Simulation summary

Formula & Space group & Case & Method & Remark & Result & observed \\
\hline
yttrium iridium silicide (Y2IrSi) & Amm2 & [001] axis strained uniaxially by +2% & HSE06 & - & volume 22.1 Å³/atom & - \\
H1 N1 Pb2 & P-3m1 & - & vdW-DF2 & without LO-TO splitting & highest optical phonon frequency at Γ 474 cm-1 & - \\
beryllium copper chloride (BeCu2Cl4) & I-42m & at 4 GPa & HSE06 & - & a 5.195 Å; mass per unit volume 3.514 g/cm^3; mean distance to the closest neighbouring atom 2.088 Å; shortest Cl–X distance (X in the first shell) 2.005 Å; largest Cl–ligand distance in the first coordination shell 2.294 Å; relative volume variation -11.14 % & - \\
S2 Se2 Te3 Zn7 & C2/m & in the Sn7S2Se2Te3 lattice & PBEsol & - & min. optical phonon freq. at Γ (imag. as negative) -87.86 cm-1 & - \\
Sr4SnAs & Cmcm & - & OFR2 & - & volume 34.7 Å³/atom & - \\
barium bismuth oxide (Ba3BiO) & Pm-3m & - & PBEsol & - & ν (Hill average) 0.255; longitudinal acoustic velocity (polycrystalline average) 3.316 km/s; S-wave velocity of the polycrystalline material 1.903 km/s; ΘD (elastic) 200.5 K & - \\
lithium tantalum niobium oxide (Li2TaNbO6) & Amm2 & - & PBEsol & - & static dielectric constant ε0 9.5 & - \\
copper tin germanide (Cu10SnGe) & C2/m & - & PET-OMat-S (machine-learned potential) & - & min. optical phonon freq. at Γ (imag. as negative) 69.86 cm-1 & - \\
Ir5Ru3 & P4/mmm & - & PBEsol & without LO-TO splitting & highest optical phonon frequency at Γ 243 cm-1 & - \\
As1 Ca1 Mg2 P1 & P3m1 & - & PBEsol & - & formation energy -0.95 eV per atom & - \\
Lu2MoO6 & I-42m & - & PBEsol & - & min. optical phonon freq. at Γ (imag. as negative) 71.59 cm-1 & - \\
terbium ruthenium boride (TbRu2B2) & I4/mmm & - & LDA & - & net magnetization 0.00 μB/atom & - \\
Hf2IrCu & Fm-3m & on the lattice of Hf2FeCu & HSE06 & without LO-TO splitting & highest optical phonon frequency at Γ 155 cm-1 & - \\
yttrium arsenide (Y3As2) & R-3m & - & HSE06 & - & min. optical phonon freq. at Γ (imag. as negative) 76.19 cm-1 & - \\
Al4 As5 B1 & I-4 & - & PBEsol & - & S-wave velocity of the polycrystalline material 3.467 km/s; ΘD (elastic) 417.7 K & - \\
rubidium thallium niobium selenide (RbTl2NbSe4) & I-42m & at 3 GPa & PBEsol & - & min. optical phonon freq. at Γ (imag. as negative) 21.62 cm-1 & - \\
lutetium copper silver oxide (Lu3CuAg2O6) & C2/m & - & PBEsol & - & B0 126 GPa & - \\
Ti & P6/mmm & [0001] axis strained uniaxially by -1.5% & PET-MAD-S 1.6 (machine-learned potential) & - & volume 17.0 Å³/atom & unstrained Ti (P63/mmc): volume 17.64 Å³/atom (diffraction) \\
P1 S1 Y1 Zn1 & R-3m & - & HLE17 & doubtful & CBM effective mass 0.24 m_e & - \\
HgSnSe & Cmme & at 3 GPa & r²SCAN & - & a 5.837 Å; unit-cell parameter b 5.949 Å; c-axis lattice parameter 8.766 Å; mass per unit volume 8.691 g/cm^3; mean distance to the closest neighbouring atom 2.812 Å; shortest Hg–X distance (X in the first shell) 2.918 Å & - \\
Zr-Ta-Rh compound ZrTaRh2 & P4/mmm & - & HSE06 & - & min. optical phonon freq. at Γ (imag. as negative) 94.61 cm-1 & - \\
Ca4 Se5 Sr2 Te1 & C2 & - & GW (G₀W₀@PBE) & - & calculated band gap 3.31 eV & - \\
strontium calcium oxide (SrCaO2) & P4/mmm & - & r²SCAN & - & static dielectric constant ε0 24.6 & - \\
Pd-Ni compound PdNi5 & Cmmm & - & r²SCAN & - & density of electronic states g(E) within roughly 0.2 eV on either side of the Fermi level 1.252 states/eV per atom; spin polarization P close to the Fermi level -76.76 %; max. atomic spin moment ms 0.841 μB & - \\